Calculated properties

Compound, Symmetry, Case, Functional, Remark, Result, measured
NiMnTaTi, No. 216, +0.5% biaxial strain in the (001) plane, HSE06, -, volume 13.7 Å3/atom, -
PtCs2I2Br2, No. 25, -, PBEsol, without LO-TO splitting, top zone-centre optical mode 211 cm-1, -
RbMgBiBr6, P312, -, r2SCAN, -, lowest zone-center optical phonon frequency (negative if imaginary) 26.61 cm-1, -
MgB2S4, I4/m, -, r2SCAN+D3(BJ)-ATM, -, electron effective mass 0.61 m₀, -
V2TiC2, No. 71, -, PBEsol, -, ρ(300 K) 15.8 μΩ·cm, -
InBiLaS4Cl, No. 8, -, PBEsol, -, Voigt–Reuss–Hill shear modulus 28.99 GPa; isotropic Young's modulus in the Voigt–Reuss–Hill (VRH) scheme 73.16 GPa; highest Gamma-point phonon wavenumber of the calculated cell 294.5 cm-1; enthalpy of mixing ΔH_mix from the C2/m end members Bi2InS4Cl and La2InS4Cl -11.19 meV atom⁻¹; Voigt-Reuss-Hill Poisson ratio ν_VRH 0.262; vL (polycrystal) 3.979 km s⁻¹, -
Cd3MgO4, No. 215, +0.75% uniaxial strain along [110], HSE06, without LO-TO splitting, top zone-centre optical mode 505 cm-1, -
Lu2CS, No. 194, -, HSE06, -, volume 17.7 Å3/atom, -
NiMnHf2, No. 71, -, WC, -, DOS within ~0.4 eV of EF 0.802 states/eV per atom, -
MoAgCu2, Pmm2, -, PBEsol, -, heat of formation 0.41 eV per atom, -
Cd2Mg2STe3, No. 25, -, MACE-MPA-0 (machine-learned potential), -, Voigt–Reuss–Hill shear modulus 13.52 GPa; isotropic Young's modulus in the Voigt–Reuss–Hill (VRH) scheme 36.20 GPa; Voigt-Reuss-Hill Poisson ratio ν_VRH 0.339; vL (polycrystal) 3.564 km s⁻¹; aggregate shear-wave velocity VS 1.761 km s⁻¹; Debye temperature derived from elastic moduli 183.9 K, -
CoRu5, No. 123, -, PET-OMat-S (machine-learned potential), -, heat of formation 0.15 eV per atom, -
CuCsFr2F6, No. 225, on the lattice of Fr2CsAgF6, r2SCAN, -, magnetization M 0.20 μB per atom, -
Ta2HfN, No. 129, -, PBEsol, -, heat of formation -0.90 eV per atom, -
AuSO4, I-4, -, r2SCAN, -, calculated bandgap energy 0.00 eV, -
Ga2Cu4ZrSc, No. 187, -, LDA, doubtful: it includes the strain energy of another functional's geometry, heat of formation -0.38 eV per atom, -
MgO, Fm-3m, +1% uniaxial strain along [111], GLLB-SC, -, calculated bandgap energy 8.27 eV, unstrained MgO (Fm-3m): band gap = 7.8 eV (direct)
FeLiF6, No. 148, -, PBEsol, -, harmonic mean of the directional hole effective masses 4.482 m₀; Voigt–Reuss–Hill shear modulus 14.83 GPa; isotropic Young's modulus in the Voigt–Reuss–Hill (VRH) scheme 33.76 GPa; second-order elastic constant C11 29.68 GPa; second-order elastic constant C12 -1.17 GPa; second-order elastic constant C13 12.05 GPa, -
Ga4In2AuAgLa2, No. 5, -, HSE06, -, calculated bandgap energy 0.00 eV, -
TaAgO3, No. 12, -0.8% biaxial strain in the (010) plane, r2SCAN, -, static relative permittivity 16.4, "unstrained TaAgO3 (R3c): static permittivity = 150 (powder, dielectric measurement at 1 MHz)"
Zn3MgSe3Te, No. 156, -1% biaxial strain in the (11-20) plane, r2SCAN, -, volume 24.8 Å3/atom, -
Al2Ga3AsSb4, No. 160, "-2.4% uniaxial strain along [0001], other dimensions held", r2SCAN, without LO-TO splitting, top zone-centre optical mode 345 cm-1, -
W5Ta, No. 65, -, PBEsol, without LO-TO splitting, top zone-centre optical mode 219 cm-1, -
AlGaIn3P5, No. 8, -, GFN1-xTB (tight binding), -, Voigt–Reuss–Hill shear modulus 31.16 GPa; isotropic Young's modulus in the Voigt–Reuss–Hill (VRH) scheme 81.65 GPa; Voigt-Reuss-Hill Poisson ratio ν_VRH 0.310; empirically estimated Vickers hardness 4.705 GPa; vL (polycrystal) 5.270 km s⁻¹; aggregate shear-wave velocity VS 2.765 km s⁻¹, -